DFT (PBE) run on Sc3Fe5C2 (P4/mbm) finished: net moment = 0.22 μB per atom
r2SCAN0 run on lanthanum zinc titanate (La2ZnTiO6) (R-3, #148) finished: calculated smallest direct gap = 5.857 eV [lab value: La2ZnTiO6 (P21/c): band gap 3.9 eV (powder, diffuse reflectance)]
r2SCAN meta-GGA run on tantalum diselenide (TaSe2), two-dimensional structure, +1.2% biaxial strain in its plane finished: density of states within about 0.2 eV of the Fermi level = 0.789 states/eV per atom, energy relative to the unstrained cell = 3.735 meV/atom, mean in-plane stress, positive in tension = 1.638 N/m
DFT (PBEsol) run on Li2HgGeO4 (C2221), +3% uniaxial strain along [010] finished: energy relative to the unstrained cell = 2.732 meV/atom, uniaxial stress, positive in tension = 2.420 GPa